DFT results

[PBE] AlGa2InO6 [R3, #146], R3-ordered, unlike-pair fraction 77%: volume per atom = 10 Å3/atom
[PBE] Li2MgSnGe2 [R3m], -0.8% biaxial strain in the (0001) plane: volume per atom = 21 Å3/atom
[PW91] In2BaSi2 [P4mm, #99]: volume per atom = 32 Å3/atom
[WC] ordered Ta0.5Nb0.5Sb [Cm, #8]: volume per atom = 21 Å3/atom
[rigid-ion Morse (force field)] Sn3SrBa2O9 [P4/mmm, #123], -1.5% isotropic strain within the (001) plane: volume per atom = 14 Å3/atom
[PET-OMat-S (machine-learned potential)] Sn2CSi5 [Cmm2, #35], P = 4 GPa: volume per atom = 20 Å3/atom
[rigid-ion Morse (force field)] Zr2CaSrO6 [P4/mmm, #123]: volume per atom = 14 Å3/atom
[PBEsol] α-cristobalite germanium dioxide: volume per atom = 15 Å3/atom; vs experimental value: GeO2 (P42/mnm): volume 9.20 Å³/atom (diffraction)
[PBEsol] ordered In0.75Ga0.25Bi [Pmm2, #25], +2.4% isotropic strain within the (100) plane: volume per atom = 29 Å3/atom
[PBEsol] Nb2BiAuO6 [Pmm2, #25]: volume per atom = 13 Å3/atom
[PBE+D3(BJ)] ordered W0.5Mo0.5S2 [P-6m2, #187], +1.5% isotropic strain within the (0001) plane: volume per atom = 18 Å3/atom
[PBEsol] NbCrAlC [P-6m2]: volume per atom = 13 Å3/atom
[Stillinger-Weber (force field)] Cd2HgTe3 [Imm2]: volume per atom = 34 Å3/atom
[r2SCAN+SOC] Pb3SnTi2O9 [Cm], +1% uniaxial strain along [010]: volume per atom = 13 Å3/atom
[PBE] CuAl [P-6m2, #187], +2% [1-100] uniaxial strain: volume per atom = 14 Å3/atom; vs experimental value: unstrained CuAl (C2/m): volume 14.03 Å³/atom (diffraction)
[PBE] anatase titanium dioxide, +0.5% [110] uniaxial strain: volume per atom = 12 Å3/atom; vs experimental value: unstrained TiO2 (I41/amd): volume 11.36 Å³/atom (diffraction)
[PET-OMat-S (machine-learned potential)] TiSiC2 [P3m1, #156]: volume per atom = 12 Å3/atom
[PET-OMat-S (machine-learned potential)] L12 Pt3Ag [Pm-3m, #221], -4.5% [001] uniaxial strain: volume per atom = 16 Å3/atom; vs experimental value: unstrained Pt3Ag (Pm-3m): volume 14.83 Å³/atom (diffraction)
[PET-MAD-S 1.6 (machine-learned potential)] ordered Sr0.5Ca0.5F2 [Fd-3m, #227]: volume per atom = 15 Å3/atom
[PET-MAD-S 1.6+D3(BJ) (machine-learned potential)] InB3N4 [Imm2]: volume per atom = 12 Å3/atom
[PBE] NbTa2N3 [P-6m2, #187]: volume per atom = 11 Å3/atom
[PET-OMat-S (machine-learned potential)] CdGeNSb [P3m1, #156]: volume per atom = 23 Å3/atom
[Stillinger-Weber (force field)] Zn3S2Se [P3m1, #156], +1.5% isotropic strain within the (0001) plane: volume per atom = 21 Å3/atom
[SevenNet-0 (machine-learned potential)] RuSrBaO4 [I4mm, #107], -4.5% isotropic strain within the (001) plane: volume per atom = 14 Å3/atom
[r2SCAN] CeB3C3 [R3m, #160] (remark: doubtful): volume per atom = 10 Å3/atom
[PET-MAD-S 1.6+D3(BJ) (machine-learned potential)] rubidium hexaiodoplatinate [Fm-3m, #225], +1.5% isotropic strain within the (001) plane: volume per atom = 39 Å3/atom; vs experimental value: unstrained Rb2PtI6 (Fm-3m): volume 39.20 Å³/atom (diffraction)
[PBEsol] Zr3Nb3Ga2 [Pmm2]: volume per atom = 18 Å3/atom
[PET-OMAD-S (machine-learned potential)] ZrNiCu [P-62m], +0.75% uniaxial strain along [1-100]: volume per atom = 14 Å3/atom
[PET-OMat-S (machine-learned potential)] NiRu3 [P-6m2, #187], +2% isotropic strain within the (0001) plane: volume per atom = 14 Å3/atom
[r2SCAN] Sn3Pd3Cu2Au4 [P3m1, #156]: volume per atom = 19 Å3/atom
[MACE-MPA-0 (machine-learned potential)] B2 AgMg, P = 12 GPa: volume per atom = 16 Å3/atom; vs experimental value: AgMg (Pm-3m) at ambient pressure: volume 17.64 Å³/atom (diffraction)
[PBEsol] Sb3InO4Se2 [Amm2, #38], P = 8 GPa: volume per atom = 15 Å3/atom